DFT results

According to r²SCAN+U, orthorhombic Co$_{2}$La$_{2}$O$_{5}$ (Ima2) has a largest atomic magnetic moment of 2.49 Bohr magnetons, a μ_0M_s of 0.00 T and a min(E$_{non}$-FM) − E$_{FM}$ of -57 meV per magnetic atom.
According to r²SCAN+U, rhombohedral V$_{2}$AgLiCl$_{6}$ (R3) has an energy above the lowest-energy combination of other phases of 22 meV per atom.
According to HSE06+D3, orthorhombic KSbS$_{2}$ (Pna2$_{1}$) has a theoretical minimum direct band gap of 3.00 eV, a mass density of 3.42 g/cm3 and an energy above the lowest-energy combination of other phases of 39 meV per atom. When KSbS2 (C2/c) is measured, the band gap is 1.67 eV (polycrystal, 300 K, database entry flagged as not calculated). When KSbS2 (monoclinic, C2/c) is measured, the density is 3.26 g/cm³ (X-ray density).
According to r2SCAN, Er3Rh5Al2 (R-3m) has a mass density of 10.58 g/cm3 and a density of states at the Fermi energy of 0.332 per eV per atom.
At the PBE level, tetragonal PtBaSi (I4$_{1}$md) shows an enthalpy of formation of -0.77 eV atom⁻¹.
According to r2SCAN, monoclinic Zn$_{2}$B$_{2}$O$_{5}$ (C2/c) has a bulk modulus K of 68 GPa.
At the r2SCAN level, trigonal Nb$_{2}$Ca$_{4}$O$_{9}$ (P3) shows an enthalpy of formation of -3.19 eV atom⁻¹.
According to PBE, orthorhombic ReRb$_{2}$N$_{3}$ (Cmcm) has a magnetization M of 0.00 μB per atom.